Computed values

According to PBE, YZnIn (Imma) (-3% uniaxial strain along [010]) has a cell volume per atom of 22.1 A^3/atom.
At the PET-OMat-S (machine-learned potential) level, Mg$_2$Pb$_3$Se$_5$ (I4/mmm) (-0.8% uniaxial strain along [100]) shows a cell volume per atom of 26.8 A^3/atom.
According to PET-OMat-S (machine-learned potential), MgFe$_2$O$_4$ (magnesium ferrite) (I4$_1$/amd) (-1.6% uniaxial strain along [100]) has a cell volume per atom of 11.1 A^3/atom. As measured, unstrained MgFe2O4 (P4122) has a volume of 9.98 Å³/atom (diffraction).
At the PET-OMat-S (machine-learned potential) level, AgCuIn$_2$Se$_4$ (Fmm2) shows a cell volume per atom of 27.1 A^3/atom.